Computed values

At the HSE level, β-Mg₃As₂ shows a computed band-gap energy of 1.52 eV. In the lab, Mg3As2 (cubic, Ia-3) shows a band gap of 2.6 eV.

According to r2SCAN+rVV10, K₁₆ZrSi₇Se₈S₁₆ (Cm) has a formation energy per atom of -1.29 eV per atom.

At the r2SCAN+rVV10 level, AgCr₃O₈ (C2/m) shows a magnetization M of 0.00 μ_B/atom.

At the the study of doping limits (r2SCAN+rVV10, against HSE06's band edges) level, Mg₂ZnSeS₂ (Cmc2₁) shows an n-type pinning energy below the CBM of 0.19 eV, a p-type doping limit relative to the valence band maximum of 0.15 eV and a lower of the n-type and p-type doping limits of 0.15 eV.

At the r²SCAN level, MoBe (111) (Cmcm) shows a work function φ of 4.81 eV.

At the HSE level, CoPSe (Pbca) shows a computed band-gap energy of 1.46 eV.

At the r²SCAN level, Ca₂Al₇ (011̄2) (R3̄m) shows a surface energy per unit area of 0.89 J m⁻².

At the HSE level, SrCaP₂ (P6̄2m) shows a V/N of 26.2 A^3/atom.

According to r²SCAN, the (10-1) surface of Nb11Al4 (P2/m) (remark: on the Nb3Al side of (10−1), next to Nb) has a r2SCAN activation energy for dissociation of adsorbed H₂ of 0.05 eV, a H₂ dissociated-state energy with the fragments next to each other (r2SCAN meta-GGA) of -1.83 eV and a transition-state (TS) energy for H₂ splitting at the r2SCAN level of -0.45 eV.

At the r²SCAN level, Pt (Pm3̄m) (no spin) shows a formation energy per atom of 0.02 eV per atom.

According to r2SCAN+rVV10, Cd₈Zn₂₃PdTe₃₂ (P4̄2m) has a formation energy per atom of -0.49 eV per atom.

At the r2SCAN+rVV10 level, Sc₅MgAu₆ (100) (Immm) shows a work function φ of 3.82 eV.

According to r2SCANh, Ga₂₄HfSi₅O₄₈ (P2/m) has a computed Eg (with SOC) of 4.36 eV, a theoretical density of 5.56 g/cm³ and a ΔE vs. competing phases of 70 meV/atom.

According to r2SCAN+rVV10, Ba₃Bi₂MgO₉ (P6₃/mmc) has a formation energy per atom of -2.23 eV per atom.

At the HSE level, luzonite-type In₃GaAs₄ (P4̄3m) shows a computed smallest valence-to-conduction band separation at the same k-point of 0.50 eV, a theoretical density of 5.49 g/cm³ and a ΔE vs. competing phases of 14 meV/atom. In experiments on In0.75Ga0.25As (alloy, F-43m), the band gap is 0.57 eV (12 K, band-to-band photoluminescence peak).

At the r2SCAN0 level, Ba₁₁Sr₄CaO₁₆ (I4/mmm) shows a theoretical density of 5.70 g/cm³ and a ΔE vs. competing phases of 52 meV/atom.